When tetragonal Ba4 Bi1 Br1 Te2 in I4/mmm is calculated with r²SCAN+D4 (remark: doubtful), the m_e* is 0.37 mₑ.
When orthorhombic Ta3 Ti1 W4 in Cmmm is calculated with HSE06, the D(E) averaged from about 0.2 eV below to about 0.2 eV above E_F is 0.756 states/eV per atom.
When tetragonal Ga1 Mn1 Sn1 in I4mm (+1.5% isotropic strain within the (001) plane) is calculated with HISS, the cell volume per atom is 20.8 Å3/atom.
When trigonal C3 Nb1 Ti2 W3 in P3m1 (with the lattice vectors of NbW3Mo2C3) is calculated with r2SCAN, the electron-phonon resistivity at 300 K is 31.2 μΩ-cm.
When rhombohedral B1 Bi5 Ga3 In1 in R3m (with the lattice vectors of InGa3BSb5) is calculated with r²SCAN+SOC, the D(E) averaged from about 0.2 eV below to about 0.2 eV above E_F is 0.098 states/eV per atom.
We ran HSE06 on tetragonal Hf1 Si1 Ti1 in P4/nmm (remark: without LO-TO splitting) and found that its highest Γ-point phonon frequency is 365 cm-1.
We ran HSE06 on monoclinic Cu2 Hg1 S4 Si1 in Pc (sheared by +1.5% between the [001] and [010] axes) and found that its computed bandgap is 1.96 eV.
We ran HSE06 on tetragonal thorium nitride bromide (ThNBr) in P4/nmm (-1.5% isotropic strain within the (001) plane) (remark: doubtful: it relaxed to a cell whose proportions differ from the given one's by over 8%) and found that its computed bandgap is 3.74 eV.
We ran PET-OMat-S (machine-learned potential) on orthorhombic Ag1 Mg3 Zn2 in Amm2 and found that its formation enthalpy is -0.10 eV atom⁻¹.
When orthorhombic Bi1 F5 N2 in Immm (sheared by +1.2% between the [010] and [100] axes) is calculated with GW (G0W0@HSE06), the computed direct gap E_g,dir is 7.148 eV.
Experiment gives Cs2ZrF6 (P-3m1) a = 6.41, c = 5.01 Å (diffraction). We ran r2SCAN on Cs2ZrF6 in P-3m1 and found that its mass per unit volume is 4.429 g/cm^3, its mean NN distance is 2.259 Å, its lattice parameter along the a axis is 6.400 Å, its c is 4.979 Å and its mean Zr-site bond distance (CN = 6) is 2.019 Å.
When tetragonal Au1 Cu5 in P4/mmm is calculated with PBEsol, the cell volume per atom is 12.4 Å3/atom.